DFT results

| Formula | Space group | Method | Calculated minimum vertical gap between the valence and conduction bands [eV] | expt. |
|---|---|---|---|---|
| NaLiCr2O7 | Cmcm | HSE06 | 3.86 | - |
| B5C2N5 | Cc, #9 | HSE06 | 1.85 | - |
| Rb3Cr7O12 | C2/m, #12 | HSE06 | 3.62 | - |
| CuTaS3 | Pnma, #62 | HSE06 | 1.18 | optical gap = 1.0 eV (roughly, at an unstated temperature, by diffuse reflectance, on a powder) |